formula, symmetry, case, method, remark, result, measured
HfZnAl2, I4/mmm, -, r2SCAN, -, volume 17.1 Å³/atom, -
PtPd, P-6m2, -, RPA@r²SCAN, -, energy of formation 0.00 eV/atom, -
triclinic PdPtSn₂S₈, "P1̄, #2", under biaxial strain of +2.4% in the (100) plane, r²SCAN+D3(BJ), -, lowest optical phonon at the zone centre (negative if imaginary) 77.17 cm⁻¹, -
tetragonal LaTi₅Al₄, "P4/mmm, #123", -, PBEsol, -, density 4.620 g/cm³; mean distance to the nearest neighbour 2.794 Å; lattice constant a 3.320 Å; lattice constant c 15.85 Å; mean distance from the Ti site to its first shell of neighbours 2.753 Å, -
monoclinic NaLiBe₂Sb₂, "C2/m, #12", -, PET-OMat-S (machine-learned potential), -, volume 20.0 Å³/atom, -
monoclinic La₂Zn₂AsP, "C2/m, #12", -, PET-OMat-S (machine-learned potential), -, volume 22.0 Å³/atom, -
MgCd4Te5, R3m, -, vdW-DF3-opt1, -, mean electron mass 0.07 m_e, -
orthorhombic CoCuAg₈, "Cmmm, #65", -, SOGGA, not the ground state, net moment 0.14 μB/atom, -
BaYNO, P4/mmm, -, LDA, -, energy of formation -2.28 eV/atom, -
cubic ZrV₄Mo, "F4̄3m, #216", -, PET-MAD-S 1.6 (machine-learned potential), -, longitudinal speed of sound in a polycrystal 5.693 km/s; transverse speed of sound in a polycrystal 2.849 km/s; elastic Debye temperature 384.8 K, -
rhombohedral Y₂Co₃Ge, "R3̄m, #166", -, r2SCAN, -, volume 15.5 Å³/atom, -
monoclinic CaV₂O₆, "C2/m, #12", -, HSE06, -, computed band gap 4.51 eV, -
Ti2Pt2GeSi, R3m, -, LDA, -, volume 16.5 Å³/atom, -
SrAu2O4, I41/a, -, r²SCAN+D3(BJ), -, volume 13.9 Å³/atom, volume 13.88 Å³/atom (diffraction)
tetragonal Ru₂CuAl, "P4/mmm, #123", -, PBEsol, -, density of states within about 0.2 eV of the Fermi level 0.817 states/eV per atom; mean Fermi velocity 3.868 10⁵ m/s; shear modulus (Hill average) 109.3 GPa; Young's modulus (Hill average) 283.6 GPa; elastic constant C11 430.5 GPa; elastic constant C12 74.18 GPa, -
cubic YTiPtPd, "F4̄3m, #216", -, r2SCAN, -, density 9.847 g/cm³; mean distance to the nearest neighbour 2.885 Å; lattice constant a 6.662 Å; mean distance from the Ti site to its 8 nearest neighbours 2.885 Å, -
B3 BeS, -, "ε_[110] = -1%, uniaxial", PBEsol, -, "energy relative to the unstrained cell 0.778 meV/atom; uniaxial stress, positive in tension -1.731 GPa", -
rhombohedral ZnCdSn₂O₆, "R3, #146", -, PBEsol, -, mean electron mass 0.17 m_e, -
orthorhombic ZrTi₂O, "Cmmm, #65", -, BLYP, -, density of states within about 0.4 eV of the Fermi level 0.687 states/eV per atom, -
trigonal Li₃F₂Cl, "P3̄m1, #164", -, HSE06, -, computed smallest direct gap 6.125 eV, -
AgNCO, P21/m, +1% biaxial strain in the (001) plane, rVV10, -, "energy relative to the unstrained cell 0.224 meV/atom; mean in-plane stress, positive in tension 0.238 GPa", -
orthorhombic Ta₂Pb₂CGe₃, "Pmm2, #25", -, MACE-MPA-0 (machine-learned potential), -, lowest optical phonon at the zone centre (negative if imaginary) -75.82 cm⁻¹, -
hexagonal Ta₂PtAl₃, "P6₃/mmc, #194", -, r2SCAN, -, energy of formation -0.70 eV/atom, -
tetragonal MoGaSb, "I4mm, #107", same cell size and shape as MoAlSb, PBEsol, doubtful, resistivity from phonons at 300 K (in the basal plane) 40.26 μΩ cm; resistivity from phonons at 300 K (along c) 34.26 μΩ cm; electron-phonon coupling constant λ 0.119; electrons' mean free path at 300 K 17.71 nm, -